Calculated properties

Task: estimate the DFT-HSE06 result for Fe<sub>2</sub>SrBaO<sub>6</sub> in P4/mmm, No. 123 (up-up-down spin configuration).
Answer: largest on-site spin moment 3.668 μ_B

Q: What does HSEsol give for V<sub>3</sub>TiO<sub>8</sub> in Pm, No. 6?
A: The largest on-site spin moment is 1.051 μ_B.

Q: What does DFT-r2SCAN give for MnBa<sub>2</sub>P<sub>2</sub>O<sub>8</sub> in C2/m, No. 12 (under biaxial strain of -1.6% in the (001) plane)?
A: The largest on-site spin moment is 4.274 μ_B, the E<sub>strained</sub> − E<sub>unstrained</sub> is 4.154 meV atom⁻¹ and the mean biaxial stress (tension positive) is -2.596 GPa.

Task: estimate the DFT-HSE06 result for MnGeSe<sub>4</sub> in P2/m, No. 10 (opposite spins on successive (001) layers).
Answer: largest on-site spin moment 3.561 μ_B

Q: What does DFT-HSE06 give for Fe<sub>4</sub>SrBaO<sub>8</sub> in P-31m, No. 162 (remark: not the ground state)?
A: The largest on-site spin moment is 4.147 μ_B.

Task: estimate the HSE03 result for neptunium tribromide (NpBr<sub>3</sub>) in P6<sub>3</sub>/m, No. 176 (under biaxial strain of +1.6% in the (0001) plane).
Answer: largest on-site spin moment 3.969 μ_B, E<sub>strained</sub> − E<sub>unstrained</sub> 1.290 meV atom⁻¹ and mean biaxial stress (tension positive) 0.418 GPa

Task: estimate the DFT-r2SCAN result for AlCr in Fd-3m, No. 227 ((110) in-plane biaxial strain of +3%, no out-of-plane cell relaxation).
Answer: largest on-site spin moment 3.072 μ_B, atomic orbital magnetic moment (most magnetic element) -0.013 μ_B, E<sub>strained</sub> − E<sub>unstrained</sub> 19.85 meV atom⁻¹ and mean biaxial stress (tension positive) 7.124 GPa

Task: estimate the LAK result for Zn<sub>2</sub>Mn<sub>2</sub>HgSTe<sub>4</sub> in P1, No. 1.
Answer: largest on-site spin moment 4.418 μ_B

Task: estimate the DFT (LDA) result for plutonium trifluoride (PuF<sub>3</sub>) in P6<sub>3</sub>/mmc, No. 194.
Answer: largest on-site spin moment 4.701 μ_B

Task: estimate the DFT-r2SCAN result for BiCr7O12 in C2/m.
Answer: largest on-site spin moment 3.120 μ_B

Task: estimate the DFT-HSE06 result for ZrMnLiS<sub>4</sub> in Imma, No. 74.
Answer: largest on-site spin moment 4.055 μ_B

Task: estimate the HSE03 result for orthorhombic VLiPO<sub>5</sub>.
Answer: largest on-site spin moment 1.009 μ_B

Q: What does M08-HX give for CrCuSr<sub>2</sub>O<sub>3</sub>S in Pmmn, No. 59 (ferromagnetic alignment)?
A: The largest on-site spin moment is 2.865 μ_B.

Task: estimate the DFT-PBEsol result for RuKO<sub>3</sub> in P2<sub>1</sub>/c, No. 14 (remark: doubtful: the cell isn't fully relaxed).
Answer: largest on-site spin moment 0.110 μ_B

Task: estimate the DFT-r2SCAN result for CsVCl3 in P63/mmc (+0.5% biaxial strain in the (0001) plane) (remark: doubtful: the run may have ended in a false, metastable or unconverged electronic or spin state).
Answer: largest on-site spin moment 2.003 μ_B, E<sub>strained</sub> − E<sub>unstrained</sub> 0.028 meV atom⁻¹ and mean biaxial stress (tension positive) 0.191 GPa
In the lab, unstrained CsVCl3 (P63/mmc) shows an ordered moment of 1.97 μB (for V, extrapolated to 0 K, by neutron scattering).

Task: estimate the DFT-HSE06 result for NiSrSb<sub>2</sub>O<sub>6</sub> in R3, No. 146.
Answer: largest on-site spin moment 1.712 μ_B

Q: What does PBEsol+SOC give for MnCd<sub>4</sub>Se<sub>4</sub>Te in I-4, No. 82?
A: The largest on-site spin moment is 4.267 μ_B and the largest orbital moment magnitude on any atom is 0.012 μ_B.

Q: What does DFT-HSE06 give for CrGa<sub>2</sub>TeO<sub>8</sub> in Cmmm, No. 65 (under biaxial strain of -2.4% in the (001) plane)?
A: The largest on-site spin moment is 2.104 μ_B.

Task: estimate the DFT-r2SCAN result for CoIrTi<sub>4</sub> in P4/mmm, No. 123 (+1.2% [100]/[001] shear strain) (remark: doubtful).
Answer: largest on-site spin moment 1.110 μ_B

Task: estimate the DFT-PBEsol result for cadmium chromium sulfide thiospinel.
Answer: largest on-site spin moment 2.878 μ_B
As measured, it has an ordered moment of 3 μB (normal cubic spinel, single crystal, for Cr, 2 K, SQUID magnetometry).

Q: What does DFT-PBEsol give for GaMnInCl<sub>6</sub> in P312, No. 149 (opposite spins on successive (10-10) layers)?
A: The largest on-site spin moment is 4.275 μ_B and the energy relative to the FM-initialized state is -2.74 meV per Mn atom.

Q: What does PBE0 give for Ni<sub>2</sub>AgIO<sub>6</sub> in R3, No. 146 (remark: not the ground state)?
A: The largest on-site spin moment is 1.778 μ_B.

Task: estimate the DFT-r2SCAN result for CsVS2O8 in C2/m.
Answer: largest on-site spin moment 1.861 μ_B

Task: estimate the DFT-r2SCAN result for RuSc<sub>2</sub>LiO<sub>6</sub> in C2/m, No. 12.
Answer: largest on-site spin moment 2.055 μ_B

Task: estimate the DFT-PBEsol result for MnTi2Se4 in C2/m (spins parallel).
Answer: largest on-site spin moment 3.562 μ_B, DOS near E<sub>F</sub> (about ±0.4 eV) 0.601 states/eV per atom and degree of spin polarisation around E<sub>F</sub> -15.00 %

Task: estimate the DFT-HSE06 result for RuSrBa<sub>2</sub>S<sub>6</sub> in I4/m, No. 87 (at p = 1.5 GPa).
Answer: largest on-site spin moment 0.001 μ_B

Task: estimate the DFT-PBEsol result for Ga<sub>2</sub>MoNaF<sub>6</sub> in Fm-3m, No. 225.
Answer: largest on-site spin moment 2.402 μ_B

Q: What does DFT-PBEsol give for Cu<sub>3</sub>BaO<sub>4</sub> in Cmmm, No. 65 (remark: doubtful)?
A: The largest on-site spin moment is 0.186 μ_B.

Task: estimate the mTASK result for stibivanite (Sb<sub>2</sub>VO<sub>5</sub>) in C2/c, No. 15 (opposite spins on successive (001) layers).
Answer: largest on-site spin moment 1.168 μ_B

Task: estimate the DFT-r2SCAN result for RbCuInF6 in P-31c.
Answer: largest on-site spin moment 0.781 μ_B

Q: What does AM05+U give for Sr2CrSbO6 in C2/m (spins up-up-down)?
A: The largest on-site spin moment is 2.890 μ_B and the energy relative to the ferromagnetically initialized state is 3.551 meV per Cr atom.
When Sr2CrSbO6 (P-1) is measured, the ordered moment is 2.368 μB (for Cr, 2 K, neutron powder diffraction).

Task: estimate the DFT-HSE06 result for Ni<sub>3</sub>BaO<sub>4</sub> in Cmmm, No. 65 (remark: not the ground state).
Answer: largest on-site spin moment 1.618 μ_B